DFT results

| crystal | symmetry | case | method | remark | result | experiment |
|---|---|---|---|---|---|---|
| 2H delafossite copper aluminum oxide | - | - | HSE06 | - | calculated band gap 3.48 eV | - |
| chalcopyrite cadmium germanium phosphide | I-42d, No. 122 | +4.5% biaxial strain in the (001) plane | M06-SX | - | calculated smallest direct gap 1.410 eV | unstrained CdGeP2 (I-42d): band gap = 1.72 eV |
| Au | Fm-3m | -0.75% biaxial strain in the (111) plane | rSCAN | - | density of states within about 0.2 eV of the Fermi level 0.270 states/eV per atom; mean Fermi velocity 14.30 10⁵ m/s; mean in-plane stress, positive in tension -0.826 GPa | - |
| FeMgMnV | P-43m, No. 215 | - | r2SCAN+rVV10 | doubtful | volume 14.8 Å³/atom | - |